Computed values

PET-MAD-S 1.6 (machine-learned potential) predicts that rhombohedral potassium hexafluoroarsenate (-3% uniaxial strain along [11-20]) has a volume of 13.5 Å³/atom. When unstrained KAsF6 (R-3) is measured, the volume is 14.17 Å³/atom (291 K, diffraction).
rVV10 predicts that Ge2Au2Te5 in P3m1 has a volume of 27.1 Å³/atom.
DFT-HSE06 gives ε-FeSi in P213 (+1.6% uniaxial strain along [001]) (remark: doubtful: the step to a band edge, which was taken from another method's bands, may not hold here) a theoretical band gap of 1.42 eV. When unstrained FeSi (P213) is measured, the band gap is 0.06 eV (electrical transport).
PBE+D3(BJ) predicts that ordered SnS<sub>0.75</sub>Se<sub>1.25</sub> in No. 8 (Cm order with 50% unlike pairs) has a volume of 24.5 Å³/atom.